When Ag₆Mo₁₀O₃₃ in No. 2 is calculated with r2SCAN meta-GGA, the formation energy per atom is -1.74 eV/atom.
When TcMn4Ge3 in P-31m is calculated with r2SCAN meta-GGA, the rigidity modulus is 62 GPa and the Young's modulus of elasticity is 160 GPa.
When GeMg₁₅P₃₂Sn₁₆ in No. 82 is calculated with r2SCANh, the V/N is 25.0 Å³/atom.
When PSc₄Si₈Tc₆ in No. 1 (non-spin-polarized) is calculated with r2SCAN meta-GGA, the theoretical density is 5.98 g cm⁻³, the cohesive energy is 5.65 eV/atom and the total density of states (TDOS) at EF is 0.308 per eV per atom.
When Ba₃Mo₂O₉ in No. 8 is calculated with HSE06 hybrid DFT, the calculated band gap is 3.79 eV.
We ran the study of a defect (r2SCAN+rVV10, against HSE06's band edges) on the zinc interstitial (Znᵢ) in CdGaSbTe in No. 160 and found that its mid-gap defect formation energy in the most favourable chemical-potential limit is 1.15 eV and its formation energy of the interstitial with the Fermi level at midgap, referenced to the pure element is 1.11 eV.
We ran r2SCAN meta-GGA on Cu₃Mn₃O₈ in No. 12 and found that its V/N is 10.1 Å³/atom.
As measured, YVO4 (I41/amd) has a volume of 13.28 Å³/atom (diffraction). We ran HSE06 hybrid DFT on YVO4 in I41/amd and found that its V/N is 13.2 Å³/atom.
When LiGeON in Pca21 is calculated with HSE06 hybrid DFT, the calculated band gap is 5.12 eV.
We ran r2SCAN+U on the (22-1) surface of Sr15Co8SnNb8O48 in C2 (no spin) (remark: may be polar) and found that its γ_surf is 1.74 J/m².
When BaO₄Sm₂ in No. 62 is calculated with r2SCAN meta-GGA, the V/N is 16.6 Å³/atom.
We ran r2SCAN+rVV10 on AsErOZn in No. 129 and found that its rigidity modulus is 44 GPa and its Young's modulus of elasticity is 114 GPa.
When pyroxene Ge₂MnO₆Sr is calculated with r2SCAN+U+rVV10, the net spin moment is 0.00 μB per atom.
We ran r2SCAN meta-GGA on Cs₃Ir₂O₈ in No. 166 (remark: the magnetic order is undecided) and found that its largest atomic magnetic moment is 0.43 μ_B, its net magnetization is 0.13 T, its spin polarization ratio at the Fermi energy (absolute value) is 100 % and its energy advantage of parallel spin alignment over the best alternative arrangement is 3 meV per magnetic atom.
When a (201) slab of AsHLaNi in No. 129 (non-spin-polarized) is calculated with r2SCAN meta-GGA, the electron work function is 3.68 eV.
We ran r2SCAN meta-GGA on the silicon interstitial (Siᵢ) in C₅Ta₂Ti₄ in No. 12 and found that its binding energy of an extra silicon atom to the host lattice is -2.57 eV, its V(host + one Si atom) − V(host) is 12.7 Å^3 and its net cell magnetic moment change ΔM for one added Si atom is 0.00 μ_B.